DFT results

r²SCAN+D3(BJ) run on BaLuAgSe3 [Cmcm] finished: mean atomic volume = 26.0 Å³/atom
PET-OMat-S (machine-learned potential) run on ferroelectric LiTaO3 [R3c], +3% uniaxial strain along [0001] finished: mean atomic volume = 11.0 Å³/atom; vs measured: unstrained LiTaO3 (R3c): volume = 10.56 Å³/atom (diffraction)
r2SCAN meta-GGA run on MoP [P-6m2] finished: mean atomic volume = 14.4 Å³/atom; vs measured: volume = 14.35 Å³/atom (diffraction)
rVV10 run on rhombohedral bismuth telluride [#166], uniaxially strained by -1.5% along [11-20] finished: mean atomic volume = 36.0 Å³/atom; vs measured: unstrained Bi2Te3 (R-3m): volume = 33.95 Å³/atom (diffraction)
DFT (PBEsol) run on Y4TiAl5 [#123] finished: mean atomic volume = 21.2 Å³/atom
r²SCAN+D3(BJ) run on AsOF [#9] finished: mean atomic volume = 16.2 Å³/atom
DFT-LDA run on Co2ZrGe2 [#139], biaxially strained by +1.6% in the (110) plane finished: mean atomic volume = 14.0 Å³/atom
DFT (PBEsol) run on 3C-aluminum nitride finished: mean atomic volume = 10.5 Å³/atom; vs measured: AlN (P63mc): volume = 10.43 Å³/atom (diffraction)